Computed values

DFT-LDA gives ScNbCo2Sb2 (space group R3m) (remark: doubtful) a hole effective mass (harmonic mean over directions) of 1.161 m₀.

As measured, Ti (P63/mmc) has a volume of 17.66 Å³/atom (diffraction). r2SCAN meta-GGA gives Ti (space group P6/mmm) a volume per atom of 17.0 A^3/atom.

DFT (PBEsol) gives phosphorus replacing sulfur (P_S) in MnS (space group R-3m) (substituted fraction x = 1/14) a unit-cell edge length a of 3.561 angstrom, a cell parameter along the c axis of 8.592 angstrom, an avg. dopant–NN distance (6 neighbors) of 2.392 angstrom and an atomic volume change ΔΩ/Ω0 of -1.561 %.

r²SCAN+D3(BJ)-ATM+SOC gives TaMo3S6Se2 (space group Pm) (remark: doubtful) a density of states within about 0.4 eV of the Fermi energy of 0.236 states/eV per atom.

DFT (PBEsol) gives Li substituting for Mg (site 1 of 3) in MgZnO2 (space group P3m1) (1 in 9) (remark: doubtful) a net spin magnetization integrated over the cell of 0.336 Bohr magnetons and a maximum spin magnetic moment on a single atom of 0.032 Bohr magnetons.

optB88-vdW gives a neutral sulfur-site vacancy (V_S) (site 4 of 4) in Pb5Sn2S4Se3 (space group C2) (28-atom supercell, elemental reference states) (remark: doubtful: it includes the strain energy of another functional's geometry) an E_form of 2.21 eV.

revPBE predicts that a (11-20)-oriented alpha-LiAlO2 surface (8.5 Å thick layer) has a valence band maximum below the vacuum level of 5.74 eV.

DFT (PBE) gives K4Sb3 (space group Cmcm) a density of states within about 0.4 eV of the Fermi energy of 0.338 states/eV per atom.

DFT (PBEsol) predicts that a neutral Ag vacancy in AgCoO2 (space group R-3m) (28-atom cell) has a net spin magnetization integrated over the cell of 1.001 Bohr magnetons and a maximum spin magnetic moment on a single atom of 0.128 Bohr magnetons.

PET-MAD-S 1.6 (machine-learned potential) predicts that SnGeSeTe (space group R3m) (remark: doubtful: it relaxed to a cell whose proportions differ from the given one's by over 8%) has an elastic modulus C44 of 27.15 GPa, a Voigt-Reuss-Hill Poisson ratio ν_VRH of 0.228, a longitudinal wave speed cL in a polycrystal of 2.990 km/s, a S-wave velocity of the polycrystalline material of 1.776 km/s and a Debye temperature from elastic wave velocities of 191.8 K.

HSE06@PBE gives arsenic replacing selenium (As_Se) (site 1 of 2) in Ge2SSe3 (space group C2) (16.7% As doping) a calculated largest gap near EF of 0.836 eV, a calculated highest occupied to lowest unoccupied eigenvalue gap of 0.836 eV, a net spin magnetization integrated over the cell of 1 Bohr magnetons and a maximum spin magnetic moment on a single atom of 0.268 Bohr magnetons.

DFT (PBE) gives a (100)-oriented SrPd2As2 surface (space group I4/mmm) (4.4 Å thick layer) a mean nearest-neighbour (NN) spacing of 2.594 angstrom, an extent of the slab's atomic coordinates along the surface normal of 2.526 angstrom and a minimum interatomic distance of 2.492 angstrom.